Relaxed structures from a DFT study of Si on La's site in LaAlO3 (R-3c)

They can include metastable forms and reference structures, such as a clean host or a free molecule. Learned potentials proposed many of the starting structures, and made any amorphous part.

A periodic cell (Al16La15O48Si, charge +1), relaxed in r2SCAN with forces of up to 0.11 eV/Å left:
80
Lattice="-5.3688 3.0997 8.7405 -5.3688 -3.0997 -8.7405 0 -6.1993 8.7405" pbc="T T T"
Si -4.743 -4.187 -5.465
Al -2.779 -1.544 -4.343
O -5.09 -4.348 -3.746
O -6.812 -2.283 -3.165
O -4.069 -1.982 -3.1
Al -5.344 -3.023 -2.256
O -6.597 -4.088 -1.247
O -3.95 -3.878 -1.212
La -8.023 -1.546 -1.159
La -2.696 -1.529 -1.099
La -5.388 -6.225 -1.031
O -5.507 -1.645 -0.928
Al -5.385 -0.002 0.006
Al -0.077 0.017 0.063
O -7.96 -2.988 0.938
O -1.614 -0.568 0.904
O -5.359 -7.641 0.976
O -6.762 -5.382 1.131
O -4.087 -5.301 1.078
La -5.308 -3.138 1.065
O -2.569 -3.06 1.054
O -6.934 -0.504 1.128
O -4.21 -0.869 1.209
O -9.787 -0.87 1.553
Al -7.929 -1.615 2.134
Al -5.386 -6.235 2.205
Al -2.642 -1.465 2.151
O -0.901 -1.964 3.055
O -3.948 -6.851 3.23
O -6.563 -2.213 3.176
O -6.738 -6.925 3.277
La -7.988 -4.76 3.273
La -2.74 -4.697 3.277
O -5.413 -4.636 3.304
O -9.253 -2.576 3.279
O -3.783 -2.469 3.334
La -5.3 0.025 3.274
O -2.827 -0.007 3.318
O -8.581 -0.205 3.489
Al -8.014 -7.754 4.345
Al -5.329 -3.095 4.367
O -2.512 -6.086 5.34
La -5.394 -6.21 5.421
O -8.069 -6.137 5.422
O -6.822 -3.748 5.416
O -1.465 -3.541 5.415
O -5.288 -1.519 5.392
La -2.692 -1.454 5.431
O -6.804 0.693 5.498
O -4.104 0.885 5.468
O -9.542 -3.901 5.618
O -4.131 -3.945 5.553
La -7.943 -1.588 5.576
Al -2.674 -4.636 6.543
Al -8.059 -4.67 6.588
Al -5.355 -0.02 6.55
O -6.593 -5.397 7.533
O -1.188 -5.351 7.473
O -3.919 -5.611 7.646
La -5.323 -3.175 7.643
O -6.62 -0.935 7.649
O -3.942 -0.769 7.569
O -8.097 -3.173 7.723
O -9.265 -5.632 7.805
O -2.765 -3.188 7.754
O -5.402 1.481 7.76
Al -8.046 -1.573 8.741
Al -2.666 -1.557 8.703
O -5.26 -4.593 9.737
La -5.394 -0.117 9.719
La -8.141 -4.597 9.866
La -2.666 -4.634 9.873
O -6.783 -2.383 9.901
O -4.086 -2.167 9.87
Al -5.395 -3.133 10.924
O -6.71 -4.161 11.958
O -4.014 -3.829 11.985
O -5.542 -1.623 12.112
Al -5.372 -0.142 13.155
La -5.369 -3.175 14.225

A periodic cell (Al16La15O48Si, charge -1), relaxed in r2SCAN with forces of up to 0.15 eV/Å left:
80
Lattice="-5.3688 3.0997 8.7405 -5.3688 -3.0997 -8.7405 0 -6.1993 8.7405" pbc="T T T"
Si -5.157 -3.813 -5.697
Al -8.007 -1.576 -4.397
Al -2.715 -1.578 -4.38
O -3.999 -2.331 -3.252
O -5.473 -4.763 -3.123
O -6.824 -2.335 -3.142
Al -5.359 -3.106 -2.23
La -5.367 -6.202 -1.065
O -3.94 -3.857 -1.136
La -8.04 -1.569 -1.144
O -5.288 -1.523 -1.126
La -2.717 -1.533 -1.133
O -6.628 -3.819 -0.936
Al -5.38 -0.007 -0.006
O -6.922 -0.78 0.892
O -1.569 -0.697 0.869
O -5.475 -7.676 0.989
O -4.112 -5.42 0.99
La -5.346 -3.134 1.073
O -6.808 -5.408 1.194
O -8.227 -3.122 1.164
O -2.692 -3.125 1.151
O -4.218 -0.886 1.207
O -9.692 -0.852 1.398
Al -5.375 -6.254 2.2
Al -7.998 -1.549 2.194
Al -2.683 -1.5 2.16
O -6.58 -2.317 3.134
O -1.032 -2.087 3.067
O -3.894 -6.887 3.184
O -7.826 0.033 3.234
O -2.775 0.036 3.228
La -8.016 -4.692 3.288
La -2.727 -4.703 3.265
O -5.269 -4.631 3.255
La -5.334 0.018 3.29
O -6.706 -6.83 3.384
O -3.82 -2.37 3.439
O -9.334 -2.133 3.482
Al -10.729 -3.126 4.418
Al -5.353 -3.114 4.374
O -1.502 -3.858 5.218
O -6.841 -3.857 5.313
La -5.36 -6.308 5.402
O -4.107 0.78 5.37
O -8.137 -6.23 5.503
O -2.786 -6.212 5.489
O -5.449 -1.561 5.454
La -8.037 -1.486 5.514
La -2.637 -1.51 5.451
O -9.509 -3.953 5.567
O -4.162 -3.926 5.603
O -6.757 0.779 5.565
Al -2.68 -4.647 6.542
Al -5.354 -0.008 6.548
Al -8.037 -4.669 6.561
O -1.181 -5.39 7.441
O -6.554 -5.382 7.499
O -3.932 -0.778 7.539
La -5.368 -3.164 7.618
O -7.988 -3.099 7.622
O -2.547 -3.071 7.588
O -6.619 -0.805 7.736
O -5.26 1.536 7.686
O -3.874 -5.407 7.841
O -9.234 -5.493 7.851
Al -8.05 -1.568 8.747
Al -2.68 -1.56 8.736
Al -0.048 -6.181 8.755
O -4.132 -2.381 9.665
La -5.384 -0.1 9.745
La -8.087 -4.656 9.89
O -5.492 -4.704 9.884
La -2.632 -4.652 9.89
O -6.801 -2.372 9.919
Al -5.369 -3.108 10.919
O -3.954 -3.811 11.939
O -5.249 -1.452 11.93
O -6.608 -3.814 12.164
La -5.358 -3.14 14.195

A periodic cell (Al16La15O48Si, atomic moments summing to 0.6 μB), relaxed in r2SCAN with forces of up to 0.14 eV/Å left:
80
Lattice="-5.3688 3.0997 8.7405 -5.3688 -3.0997 -8.7405 0 -6.1993 8.7405" pbc="T T T"
Si -4.865 -3.984 -5.465
Al -2.764 -1.56 -4.358
O -5.131 -4.433 -3.634
O -6.817 -2.288 -3.156
O -4.061 -2.023 -3.116
Al -5.347 -3.052 -2.255
O -6.605 -4.088 -1.217
O -3.947 -3.882 -1.199
La -5.383 -6.224 -1.05
La -8.027 -1.55 -1.138
La -2.688 -1.538 -1.099
O -5.493 -1.651 -0.937
Al -5.379 -0.008 0.003
Al -0.051 0.005 0.063
O -1.585 -0.594 0.919
O -5.353 -7.638 0.965
O -2.591 -3.066 1.043
O -7.966 -3.003 0.961
O -6.764 -5.388 1.137
O -4.093 -5.3 1.078
La -5.327 -3.133 1.075
O -6.908 -0.522 1.117
O -4.195 -0.862 1.211
O -9.7 -0.876 1.441
Al -5.385 -6.234 2.205
Al -7.98 -1.583 2.15
Al -2.636 -1.486 2.166
O -0.994 -2.068 3.083
O -3.933 -6.843 3.221
O -6.583 -2.242 3.171
O -6.741 -6.918 3.279
La -8.009 -4.726 3.274
La -2.723 -4.688 3.28
O -5.408 -4.646 3.312
O -9.319 -2.457 3.278
O -3.812 -2.478 3.33
La -5.317 0.014 3.272
O -2.84 -0.015 3.324
O -8.441 -0.172 3.461
Al -8.015 -7.755 4.345
Al -5.338 -3.1 4.367
O -2.527 -6.096 5.341
La -5.386 -6.237 5.409
O -8.065 -6.139 5.418
O -6.826 -3.739 5.416
O -1.466 -3.574 5.425
O -5.292 -1.514 5.384
La -2.676 -1.462 5.421
La -7.978 -1.578 5.54
O -6.79 0.707 5.511
O -4.103 0.889 5.465
O -9.527 -3.905 5.595
O -4.135 -3.944 5.563
Al -2.673 -4.644 6.546
Al -8.054 -4.669 6.58
Al -5.353 -0.02 6.55
O -6.584 -5.404 7.524
O -1.188 -5.363 7.481
O -3.909 -5.623 7.649
La -5.331 -3.165 7.643
O -6.619 -0.934 7.649
O -3.935 -0.773 7.562
O -8.097 -3.179 7.729
O -5.398 1.478 7.745
O -9.262 -5.621 7.774
O -2.761 -3.197 7.762
Al -8.046 -1.574 8.742
Al -2.668 -1.56 8.712
O -5.26 -4.591 9.729
La -5.387 -0.08 9.753
La -2.645 -4.658 9.884
La -8.141 -4.618 9.877
O -6.787 -2.378 9.911
O -4.093 -2.161 9.865
Al -5.387 -3.127 10.923
O -6.684 -4.136 11.966
O -4.006 -3.837 11.974
O -5.501 -1.617 12.115
Al -5.376 -0.081 13.14
La -5.366 -3.159 14.216

A periodic cell (Al16La15O48Si, charge +1), relaxed in r2SCAN with forces of up to 0.15 eV/Å left:
80
Lattice="-5.3688 3.0997 8.7405 -5.3688 -3.0997 -8.7405 0 -6.1993 8.7405" pbc="T T T"
Si -4.853 -2.295 -5.546
O -4.373 -2.473 -3.938
O -5.549 -4.769 -3.208
O -6.926 -2.409 -3.092
Al -5.455 -3.172 -2.271
O -3.896 -3.812 -1.367
La -5.382 -6.182 -1.178
O -5.259 -1.561 -1.212
La -8.076 -1.616 -1.13
La -2.686 -1.525 -1.035
O -6.599 -3.884 -0.904
Al -2.685 -4.624 -0.037
O -5.545 -7.526 0.805
O -6.931 -0.73 0.943
O -4.166 -5.274 0.952
O -2.754 -3.045 0.985
O -8.333 -2.923 1.024
O -1.55 -0.665 0.965
La -5.348 -3.057 1.054
O -4.202 -0.818 1.173
O -6.908 -5.344 1.328
Al -5.391 -6.128 2.021
O -9.834 -0.262 1.961
Al -2.662 -1.548 2.196
Al -8.048 -1.535 2.304
O -3.854 -7.153 2.936
O -6.593 -2.454 3.066
O -1.32 -2.465 3.141
O -6.258 -7.557 3.268
La -8.106 -4.594 3.299
La -2.678 -4.638 3.259
O -3.965 -2.49 3.299
La -5.294 -0.031 3.262
O -5.311 -4.872 3.381
O -7.698 -0.072 3.404
O -2.812 -0.129 3.372
O -9.231 -2.417 3.457
Al -5.377 -3.137 4.346
Al -0.016 -3.078 4.345
Al -2.673 1.423 4.372
Al -7.887 1.518 4.355
O -2.925 -6.269 5.349
O -7.986 -6.193 5.328
O -1.465 -3.954 5.322
O -6.804 -3.812 5.379
La -8.043 -1.565 5.447
La -2.664 -1.609 5.387
O -5.46 -1.498 5.356
O -4.2 0.916 5.412
La -5.405 -6.176 5.502
O -9.494 -3.953 5.606
O -4.132 -3.862 5.589
O -6.866 0.829 5.726
Al -8.033 -4.663 6.54
Al -2.696 -4.685 6.531
Al -5.367 -0.008 6.578
O -1.255 -5.538 7.414
O -3.897 -0.839 7.432
O -6.603 -5.4 7.521
La -5.333 -3.063 7.619
O -3.935 -5.456 7.729
O -2.558 -3.152 7.69
O -8.005 -3.131 7.683
O -6.572 -0.866 7.743
O -9.254 -5.569 7.801
O -5.209 1.486 7.921
Al -5.376 -6.201 8.706
Al -2.718 -1.539 8.734
Al -0.096 -6.124 8.783
La -7.935 -4.632 9.7
O -4.167 -2.271 9.689
La -2.693 -4.656 9.81
O -5.438 -4.634 9.801
La -5.431 -0.002 9.896
O -6.842 -2.328 9.977
Al -5.336 -3.095 10.916
O -3.782 -3.872 11.847
O -5.246 -1.589 12.042
O -6.519 -3.893 12.164
La -5.316 -3.069 14.197

A periodic cell (Al16La15O48Si, atomic moments summing to 0.6 μB), relaxed in r2SCAN with forces of up to 0.20 eV/Å left:
80
Lattice="-5.3688 3.0997 8.7405 -5.3688 -3.0997 -8.7405 0 -6.1993 8.7405" pbc="T T T"
Si -5.883 -2.821 -4.644
O -5.639 -4.404 -3.599
O -4.369 -2.267 -3.603
O -6.793 -2.276 -3.146
Al -5.364 -3.108 -2.106
O -3.914 -3.965 -1.395
La -5.365 -6.246 -1.068
La -2.648 -1.552 -1.071
O -6.588 -3.958 -1.003
O -5.189 -1.614 -1.021
La -8.095 -1.531 -1.031
Al -2.696 -4.65 -0.016
Al -10.725 -0.019 0.036
Al -5.352 0.001 0.019
O -5.432 -7.678 0.944
O -4.175 -5.337 0.944
O -1.428 -0.819 0.932
O -8.103 -3.099 1.025
O -2.889 -3.04 0.968
O -9.354 -0.792 1.03
O -6.728 -0.803 1.01
La -5.376 -3.107 1.148
O -6.838 -5.465 1.318
O -4.039 -0.627 1.316
Al -5.317 -6.269 2.192
Al -2.607 -1.577 2.195
Al -8.091 -1.536 2.174
O -3.782 -6.898 3.029
O -1.308 -2.615 3.031
O -6.638 -2.392 3.158
La -2.687 -4.663 3.26
La -8.077 -4.617 3.262
O -9.282 -2.444 3.299
O -7.865 -0.04 3.287
La -5.423 -0.011 3.251
O -5.291 -4.721 3.359
O -3.944 -2.322 3.38
O -6.419 -7.246 3.486
O -2.258 -0.125 3.484
Al -2.736 -7.762 4.297
Al -0.021 -3.068 4.294
Al -5.386 -3.103 4.381
O -8.194 -6.129 5.342
O -4.151 0.79 5.323
O -2.832 -6.182 5.418
O -6.81 -3.846 5.392
O -1.427 -3.814 5.398
La -8.063 -1.557 5.367
O -5.501 -1.516 5.414
La -5.356 -6.113 5.503
La -2.769 -1.626 5.508
O -4.127 -3.814 5.625
O -9.503 -3.686 5.62
O -6.926 0.773 5.616
Al -8.071 -4.629 6.549
Al -5.406 -0.014 6.546
Al -2.696 -4.653 6.568
O -6.654 -5.529 7.5
O -1.29 -5.487 7.516
O -3.932 -0.815 7.504
O -5.277 1.512 7.633
O -9.343 -5.449 7.655
O -3.958 -5.442 7.743
O -7.929 -3.167 7.744
O -2.583 -3.154 7.727
La -5.412 -3.09 7.694
O -6.608 -0.811 7.768
Al -2.688 -1.583 8.761
O -4.148 -2.287 9.741
La -8.086 -4.703 9.833
La -2.602 -4.701 9.807
O -5.533 -4.601 9.758
La -5.346 0.039 9.837
O -6.818 -2.256 10.007
Al -5.366 -3.12 10.927
O -3.839 -4.015 11.781
O -5.203 -1.67 12.137
O -6.548 -3.932 12.163
Al -2.757 -4.616 13.128
La -5.421 -3.079 14.228

A periodic cell (Al16La15O48Si, atomic moments summing to 0.6 μB), relaxed in r2SCAN with forces of up to 0.12 eV/Å left:
80
Lattice="-5.3688 3.0997 8.7405 -5.3688 -3.0997 -8.7405 0 -6.1993 8.7405" pbc="T T T"
Si -6.352 -3.145 -5.694
Al -5.33 -6.121 -4.37
O -5.172 -4.721 -3.155
O -6.807 -2.461 -3.245
O -4.006 -2.19 -3.186
Al -5.349 -3.116 -2.231
La -2.692 -1.567 -1.15
La -5.329 -6.188 -1.107
O -6.642 -4.014 -1.075
O -5.497 -1.573 -1.086
La -8.016 -1.548 -1.082
O -3.942 -3.738 -1.045
Al -8.053 -4.648 0.005
Al -5.359 -0.009 -0.018
O -5.067 -7.623 0.894
O -9.343 -0.867 0.992
O -6.792 -5.573 1.141
O -7.919 -3.099 1.073
La -5.42 -3.118 1.059
O -2.385 -3.028 1.064
O -4.023 -0.872 1.085
O -6.704 -0.683 1.102
O -4.079 -5.181 1.161
O -1.284 -0.417 1.367
Al -5.312 -6.279 2.159
Al -2.771 -1.646 2.167
Al -8.064 -1.516 2.196
O -6.562 -7.518 3.112
O -3.881 -6.84 3.242
O -3.946 -2.552 3.225
O -6.603 -2.281 3.238
La -2.677 -4.723 3.272
La -8.051 -4.593 3.281
O -9.274 -2.47 3.27
O -1.216 -1.941 3.32
O -2.746 -0.066 3.346
O -7.958 -0.019 3.298
La -5.442 0.004 3.285
O -5.583 -4.813 3.377
Al -8.07 1.514 4.345
Al -8.074 -7.724 4.418
Al -5.368 -3.13 4.375
O -7.774 -6.157 5.335
La -5.305 -6.273 5.441
O -2.542 -6.176 5.434
O -9.447 -4.023 5.424
O -1.417 -3.729 5.436
La -8.096 -1.5 5.42
O -5.169 -1.497 5.387
O -4.101 -3.986 5.47
O -6.777 -3.664 5.512
La -2.679 -1.578 5.536
O -6.743 0.706 5.489
O -4.098 0.979 5.501
Al -2.69 -4.651 6.537
Al -8.036 -4.648 6.528
Al -5.371 0.009 6.564
O -9.324 -5.635 7.502
O -3.97 -5.558 7.617
O -6.651 -5.331 7.635
La -5.423 -3.103 7.62
O -6.641 -0.955 7.591
O -3.955 -0.652 7.637
O -1.299 -5.338 7.669
O -8.228 -3.142 7.694
O -2.832 -3.109 7.655
O -5.586 1.52 7.772
Al -10.663 -6.153 8.75
Al -8.033 -1.547 8.743
La -2.76 -4.565 9.736
O -5.223 -4.641 9.809
O -6.779 -2.453 9.825
O -4.092 -2.197 9.827
La -5.277 0.044 9.844
La -8.04 -4.696 9.859
Al -5.365 -3.076 10.912
O -6.59 -3.966 12.031
O -3.9 -3.759 11.985
O -5.54 -1.476 11.984
La -5.399 -3.072 14.202

A periodic cell (Al16La15O48Si, charge -1), relaxed in r2SCAN with forces of up to 0.15 eV/Å left:
80
Lattice="-5.3688 3.0997 8.7405 -5.3688 -3.0997 -8.7405 0 -6.1993 8.7405" pbc="T T T"
Si -4.694 -3.573 -5.788
Al -7.987 -1.599 -4.404
Al -2.705 -1.558 -4.379
O -5.19 -4.727 -3.209
O -6.756 -2.375 -3.239
O -3.962 -2.204 -3.129
Al -5.353 -3.12 -2.244
O -6.714 -3.997 -1.175
La -8.019 -1.593 -1.162
La -5.387 -6.207 -1.1
O -5.536 -1.592 -1.054
La -2.667 -1.553 -1.085
O -4.017 -3.81 -1.029
Al -5.342 -0.017 -0.015
Al -0.019 -0.007 0.001
O -5.197 -7.691 0.98
O -6.676 -5.499 0.999
O -4.023 -0.896 1.017
O -1.395 -0.748 1.039
La -5.305 -3.153 1.057
O -7.883 -3.088 1.075
O -2.509 -3.135 1.05
O -3.989 -5.339 1.165
O -9.451 -0.82 1.179
O -6.71 -0.642 1.182
Al -7.926 -1.612 2.137
Al -5.352 -6.256 2.188
Al -2.632 -1.559 2.182
O -6.782 -6.96 3.182
O -4.054 -2.445 3.152
O -9.487 -2.255 3.173
O -3.98 -6.81 3.347
La -8.018 -4.733 3.268
La -2.673 -4.655 3.274
O -5.537 -4.648 3.258
O -1.423 -2.393 3.341
O -8.354 -0.05 3.265
La -5.302 -0.01 3.272
O -2.895 -0.034 3.275
O -6.742 -2.234 3.377
Al -5.344 -3.122 4.36
Al -0.024 -3.107 4.371
O -9.346 -3.975 5.331
O -6.694 0.621 5.337
La -5.347 -6.313 5.384
O -7.878 -6.2 5.445
O -2.441 -6.221 5.427
O -3.988 -4.008 5.36
O -5.136 -1.573 5.439
La -2.582 -1.534 5.384
O -6.672 -3.779 5.55
O -1.299 -3.818 5.549
La -8.061 -1.585 5.5
O -4.009 0.858 5.522
Al -8.026 -4.673 6.54
Al -2.662 -4.686 6.532
Al -5.339 -0.038 6.526
O -4.017 -5.583 7.516
O -6.699 -0.914 7.541
O -9.369 -5.587 7.57
La -5.308 -3.153 7.614
O -8.231 -3.136 7.642
O -5.484 1.503 7.65
O -1.326 -5.368 7.682
O -6.696 -5.347 7.714
O -2.841 -3.15 7.652
O -4.022 -0.715 7.719
Al -8.04 -1.582 8.72
Al -2.67 -1.578 8.725
O -6.67 -2.441 9.729
O -5.127 -4.654 9.787
La -8.067 -4.621 9.792
La -5.403 -0.059 9.791
La -2.578 -4.722 9.873
O -3.989 -2.229 9.914
Al -5.338 -3.137 10.901
O -6.718 -4.055 11.879
O -5.494 -1.581 12.007
O -4.04 -3.827 12.09
La -5.336 -3.127 14.187

A periodic cell (Al16La15O48Si, charge -1), relaxed in r2SCAN with forces of up to 0.27 eV/Å left:
80
Lattice="-5.3688 3.0997 8.7405 -5.3688 -3.0997 -8.7405 0 -6.1993 8.7405" pbc="T T T"
Si -5.772 -3.538 -5.902
O -5.217 -4.758 -3.162
O -6.83 -2.443 -3.226
O -4.007 -2.228 -3.194
Al -5.365 -3.12 -2.252
La -2.724 -1.566 -1.15
La -5.361 -6.2 -1.102
O -6.656 -3.973 -1.097
O -3.966 -3.742 -1.05
La -8.027 -1.565 -1.123
O -5.506 -1.542 -1.142
Al -5.372 -0.014 -0.028
O -5.197 -7.679 0.96
O -6.761 -5.541 1.034
O -4.082 -0.955 1.045
O -6.792 -0.708 1.022
O -4.076 -5.284 1.107
O -7.948 -3.134 1.094
La -5.41 -3.144 1.063
O -2.445 -3.095 1.098
O -9.486 -0.943 1.092
O -1.311 -0.582 1.272
Al -5.372 -6.263 2.176
Al -8.068 -1.555 2.195
Al -2.766 -1.587 2.158
O -6.753 -6.982 3.218
O -5.506 -4.662 3.247
O -6.573 -2.224 3.219
O -1.129 -2.01 3.215
O -7.985 -0.007 3.246
O -3.938 -6.82 3.275
La -8.021 -4.684 3.283
La -2.7 -4.718 3.263
O -9.241 -2.507 3.325
O -3.878 -2.504 3.294
La -5.413 0.003 3.274
O -2.877 -0.021 3.253
Al -8.096 1.497 4.335
Al -2.659 1.525 4.343
Al -10.694 -3.101 4.372
Al -5.361 -3.127 4.353
La -5.376 -6.322 5.374
O -9.504 -4.096 5.44
O -1.459 -3.752 5.367
O -6.818 -3.732 5.429
O -5.194 -1.57 5.442
La -8.112 -1.523 5.393
O -7.885 -6.22 5.463
O -2.546 -6.224 5.462
O -4.142 -4.06 5.454
La -2.671 -1.525 5.459
O -6.753 0.651 5.452
O -4.1 0.892 5.471
Al -8.058 -4.668 6.536
Al -2.705 -4.667 6.528
Al -5.378 -0.022 6.542
O -9.309 -5.612 7.621
O -6.638 -5.284 7.639
O -1.287 -5.327 7.643
La -5.394 -3.153 7.595
O -8.245 -3.114 7.612
O -2.817 -3.097 7.593
O -6.648 -0.938 7.611
O -3.967 -0.667 7.643
O -3.952 -5.542 7.662
O -5.567 1.525 7.688
Al -10.705 -6.186 8.716
Al -8.051 -1.575 8.723
Al -2.681 -1.567 8.714
La -2.691 -4.609 9.839
O -6.772 -2.505 9.774
O -4.08 -2.276 9.799
La -5.323 -0.085 9.77
La -8.111 -4.712 9.859
O -5.22 -4.708 9.869
Al -5.386 -3.116 10.907
O -5.541 -1.488 11.929
O -6.661 -3.953 12.018
O -4.006 -3.745 12.046
La -5.383 -3.149 14.181

A periodic cell (Al16La15O48Si, charge +1), relaxed in r2SCAN with forces of up to 0.18 eV/Å left:
80
Lattice="-5.3688 3.0997 8.7405 -5.3688 -3.0997 -8.7405 0 -6.1993 8.7405" pbc="T T T"
Si -4.848 -3.92 -5.402
Al -8.025 -1.564 -4.396
O -4.46 -2.853 -4.168
O -6.906 -2.437 -3.166
O -5.544 -4.883 -3.015
Al -5.457 -3.189 -2.244
O -5.206 -1.503 -1.372
O -3.877 -3.743 -1.265
La -8.055 -1.584 -1.169
La -2.697 -1.494 -1.071
La -5.371 -6.228 -1.029
O -6.616 -3.777 -0.88
Al -8.057 -4.627 0.01
O -6.861 -0.838 0.819
O -4.122 -5.352 0.935
O -1.557 -0.691 0.889
O -5.545 -7.639 0.993
La -5.31 -3.143 1.084
O -4.197 -0.925 1.131
O -6.827 -5.352 1.223
O -2.604 -3.112 1.205
O -8.287 -3.036 1.174
O -9.733 -0.631 1.731
Al -5.378 -6.235 2.19
Al -7.881 -1.533 2.184
Al -2.664 -1.433 2.167
O -3.854 -6.904 3.073
O -6.517 -2.33 3.113
O -7.694 0.052 3.147
La -2.737 -4.72 3.238
O -2.81 0.109 3.179
La -8.037 -4.677 3.278
O -5.239 -4.635 3.251
O -0.885 -1.754 3.264
La -5.289 0.022 3.272
O -6.68 -6.856 3.393
O -3.772 -2.345 3.431
O -9.218 -2.162 3.593
Al -5.326 -3.118 4.362
Al -0.017 -3.184 4.516
O -1.535 -3.968 5.21
O -6.831 -3.88 5.31
La -5.43 -6.209 5.392
O -4.196 0.809 5.37
O -2.969 -6.387 5.506
O -8.114 -6.258 5.543
O -5.434 -1.571 5.464
La -2.686 -1.556 5.473
O -9.525 -4.032 5.584
O -4.157 -3.929 5.596
La -7.934 -1.582 5.583
O -6.928 0.718 5.607
Al -2.711 -4.671 6.547
Al -8.048 -4.686 6.577
Al -5.37 -0.014 6.574
O -1.223 -5.434 7.432
O -6.568 -5.353 7.535
O -3.925 -0.764 7.543
O -7.998 -3.088 7.607
O -2.545 -3.064 7.6
La -5.326 -3.148 7.661
O -3.892 -5.377 7.841
O -6.592 -0.821 7.757
O -5.251 1.54 7.763
O -9.258 -5.505 7.902
Al -5.361 -6.205 8.701
Al -8.027 -1.548 8.739
Al -0.08 -6.142 8.809
O -4.129 -2.345 9.692
La -8.035 -4.649 9.832
La -5.395 -0.04 9.778
O -5.457 -4.709 9.915
La -2.661 -4.603 9.893
O -6.802 -2.396 9.907
Al -5.371 -3.075 10.934
O -5.309 -1.345 11.902
O -3.959 -3.73 11.976
O -6.587 -3.765 12.21
Al -8.043 -4.679 12.979
La -5.339 -3.157 14.224

A periodic cell (Al16La15O48Si, charge -1), relaxed in r2SCAN:
80
Lattice="-5.3688 3.0997 8.7405 -5.3688 -3.0997 -8.7405 0 -6.1993 8.7405" pbc="T T T"
Al -5.371 -3.105 -8.7
Si -5.319 -3.909 -5.229
Al -8.016 -1.564 -4.391
Al -2.716 -1.571 -4.385
O -5.318 -4.506 -3.513
O -4.036 -2.134 -3.173
O -6.819 -2.285 -3.13
Al -5.364 -3.063 -2.209
O -3.948 -3.915 -1.218
La -5.36 -6.223 -1.055
O -6.623 -4.059 -1.149
La -8.054 -1.523 -1.082
La -2.678 -1.544 -1.1
O -5.428 -1.652 -0.967
Al -5.357 -0.012 -0.01
O -5.326 -7.641 0.938
O -7.996 -3.058 1.023
O -2.598 -3.059 1.03
O -1.5 -0.66 0.969
O -4.11 -5.283 1.084
La -5.37 -3.116 1.097
O -9.406 -0.84 1.053
O -6.783 -0.626 1.076
O -6.773 -5.421 1.16
O -4.138 -0.828 1.19
Al -5.37 -6.254 2.205
Al -8.046 -1.513 2.164
Al -2.682 -1.51 2.166
O -3.895 -6.871 3.191
O -6.641 -2.344 3.176
O -1.153 -2.156 3.193
O -6.729 -6.939 3.275
La -8.002 -4.71 3.264
La -2.716 -4.7 3.261
O -3.886 -2.488 3.3
O -9.423 -2.297 3.288
La -5.371 0.025 3.252
O -2.832 -0.049 3.349
O -5.4 -4.698 3.359
O -7.957 -0.064 3.37
Al -5.358 -3.111 4.373
La -5.374 -6.277 5.405
O -8.043 -6.117 5.375
O -2.597 -6.111 5.355
O -1.452 -3.665 5.449
O -5.32 -1.48 5.352
O -6.808 -3.717 5.451
La -7.995 -1.517 5.466
La -2.727 -1.498 5.458
O -4.096 0.903 5.467
O -4.129 -3.896 5.579
O -9.479 -3.843 5.56
O -6.772 0.77 5.557
Al -5.362 -0.005 6.547
Al -2.686 -4.653 6.557
Al -8.046 -4.65 6.558
O -6.599 -5.433 7.519
O -1.227 -5.397 7.515
O -9.314 -5.555 7.64
O -3.925 -5.603 7.648
O -6.621 -0.936 7.642
O -3.943 -0.768 7.558
La -5.364 -3.158 7.659
O -5.42 1.476 7.715
O -8.086 -3.195 7.76
O -2.751 -3.192 7.764
Al -8.045 -1.577 8.742
Al -2.678 -1.569 8.732
O -5.293 -4.59 9.729
O -4.112 -2.166 9.839
La -5.353 -0.001 9.765
La -8.13 -4.696 9.892
La -2.624 -4.685 9.892
O -6.79 -2.353 9.925
Al -5.371 -3.104 10.917
O -3.971 -3.846 11.937
O -6.622 -4.002 12.02
O -5.43 -1.587 12.098
Al -5.377 -0.111 13.158
La -5.362 -3.16 14.219

A periodic cell (Al16La15O48Si, atomic moments summing to 0.6 μB), relaxed in r2SCAN with forces of up to 0.23 eV/Å left:
80
Lattice="-5.3688 3.0997 8.7405 -5.3688 -3.0997 -8.7405 0 -6.1993 8.7405" pbc="T T T"
Si -5.072 -3.991 -5.711
Al -8.008 -1.576 -4.399
Al -2.719 -1.584 -4.386
O -4.028 -2.384 -3.325
O -5.481 -4.759 -3.153
O -6.819 -2.344 -3.162
Al -5.361 -3.11 -2.24
La -8.031 -1.574 -1.16
O -5.276 -1.518 -1.151
La -5.369 -6.195 -1.054
O -3.94 -3.853 -1.138
La -2.727 -1.52 -1.14
O -6.631 -3.813 -0.942
Al -8.049 -4.651 -0.003
Al -5.381 -0.006 -0.013
O -6.923 -0.775 0.877
O -1.587 -0.685 0.857
O -5.507 -7.668 0.986
O -4.109 -5.418 0.993
La -5.332 -3.142 1.063
O -6.809 -5.377 1.204
O -8.26 -3.084 1.165
O -2.668 -3.119 1.159
O -4.23 -0.889 1.2
O -9.739 -0.785 1.485
Al -2.702 -1.479 2.143
Al -5.378 -6.253 2.198
Al -7.935 -1.548 2.191
O -6.562 -2.329 3.125
O -1 -1.996 3.079
O -3.905 -6.919 3.166
O -7.825 0.022 3.231
O -2.765 0.048 3.216
La -8.007 -4.7 3.29
La -2.737 -4.716 3.265
O -5.259 -4.641 3.268
La -5.323 0.027 3.292
O -6.702 -6.844 3.377
O -3.802 -2.368 3.433
O -9.321 -2.103 3.517
Al -5.346 -3.114 4.373
Al -10.733 -3.167 4.472
O -1.515 -3.863 5.218
O -6.842 -3.851 5.315
La -5.365 -6.304 5.402
O -5.447 -1.552 5.444
O -4.106 0.782 5.375
O -8.133 -6.23 5.504
O -2.822 -6.223 5.484
La -2.659 -1.512 5.456
O -9.513 -3.963 5.586
O -4.16 -3.914 5.607
La -8.001 -1.484 5.561
O -6.76 0.79 5.578
Al -2.688 -4.651 6.54
Al -5.35 -0.005 6.548
Al -8.038 -4.672 6.567
O -1.185 -5.398 7.423
O -6.559 -5.382 7.5
O -3.94 -0.79 7.542
La -5.361 -3.176 7.617
O -7.99 -3.105 7.632
O -2.54 -3.075 7.601
O -6.625 -0.813 7.723
O -5.243 1.527 7.722
O -3.88 -5.401 7.839
O -9.238 -5.502 7.872
Al -0.074 -6.166 8.747
Al -8.053 -1.57 8.751
O -4.128 -2.374 9.675
La -5.394 -0.136 9.707
O -5.489 -4.699 9.884
La -8.075 -4.645 9.88
La -2.65 -4.638 9.886
O -6.792 -2.366 9.913
Al -5.371 -3.102 10.924
O -3.963 -3.8 11.949
O -5.255 -1.416 11.93
O -6.614 -3.806 12.165
La -5.357 -3.16 14.199
